DFT results

| crystal | space group | system | theory | remark | result | lab value |
|---|---|---|---|---|---|---|
| Hg2Zn5S5Se2 | R3m | +0.8% isotropic strain within the (0001) plane | r²SCAN | - | hole mass (harmonic mean over directions) 0.400 m_e; energy relative to the unstrained cell 0.999 meV/atom; mean in-plane stress, positive in tension 0.984 GPa | - |
| CaAgCl4 | I4/mcm | - | r²SCAN | - | volume 24 Å³/atom | - |
| Ti2NiF9 | P-3m1 | - | PBEsol+SOC | - | magnetic moment 0.2 μB/atom | - |
| Ag8Al3Ga3 | Pm | Pm ordering, 42% unlike pairs | r²SCAN | - | volume 17 Å³/atom | - |
| osmium disulfide | Pnnm | in the unit cell of FeS2 | LDA | - | calculated band gap 0.2 eV | unstrained OsS2 (Pa-3): optical gap 2.0 eV (298 K) |
| IrPt4Ag3 | P3m1 | - | PBEsol | - | volume 15 Å³/atom | - |
| Ru3Ag2Cu2 | I4mm | - | vdW-DF3-opt2 | doubtful: it includes the strain energy of another functional's geometry | formation energy 0.3 eV/atom | - |
| MgGaF5 | C2/c | -3.6% isotropic strain within the (100) plane | G0W0+BSE | - | binding energy of the lowest direct exciton 1.944 eV; energy of the lowest bright exciton 9.230 eV; refractive index at 589 nm with excitons 1.413 | - |
| Ni5InP | P4/mmm | - | PBEsol | - | volume 12 Å³/atom | - |
| Sr2RhNiSi2 | P-4m2 | - | vdW-DF3-opt2 | - | calculated band gap 0.0 eV | - |
| tantalum monoboride | Fm-3m | - | PET-OMAD-S (machine-learned potential) | - | bulk modulus 242 GPa | TaB (Cmcm): bulk modulus 302 GPa (compression measurement) |
| MgAg2SiTe3S | P1 | - | HSE06 | - | volume 29 Å³/atom | - |
| Mo8Cr | I4/mmm | -2% isotropic strain within the (001) plane | r2SCAN+rVV10 | - | volume 15 Å³/atom | - |
| VSn2S2Te2Se2 | C2/m | - | HSE06+D3(BJ) | - | largest spin moment on one atom 1.769 μB | - |
| C16H6S6 | C2/c | at 1.5 GPa | HSE06+D3(BJ) | - | electron effective mass 2.39 m_e | - |
| TaNbCo4Al2 | P4/mmm | - | PBEsol | - | magnetic moment 0.5 μB/atom | - |
| In5BAs6 | Pm | +2% isotropic strain within the (001) plane | r²SCAN | - | lattice constant a 7.391 Å; lattice constant b 4.253 Å; lattice constant c 10.12 Å; density 5.399 g/cm³; mean distance to the nearest neighbour 2.473 Å; shortest distance from In to its first shell of neighbours 2.598 Å | - |
| BaZrPb2O6 | P4mm | - | optPBE-vdW | - | calculated band gap 0.4 eV | - |
| La6LuGaO | F-43m | - | rMS-RPBEl | - | density of states within about 0.2 eV of the Fermi level 1.186 states/eV per atom | - |
| Li2SrGeS3Se | Cm | on the lattice of Li2BaGeS3Se | HSE06 | - | calculated band gap 3.1 eV | - |
| In2Ga2N2AsSb | C2 | - | PBEsol | - | volume 19 Å³/atom | - |
| Mg2LaZnP3 | P63/mmc | - | PBEsol | - | formation energy -0.8 eV/atom | - |
| RbLiHgSe2 | I-4m2 | - | vdW-DF3-opt2 | - | formation energy -0.9 eV/atom | - |
| Hf3ZrS8 | R-3m | in the unit cell of Hf3VS8 | HSE06+D3(BJ) | - | calculated band gap 1.2 eV | - |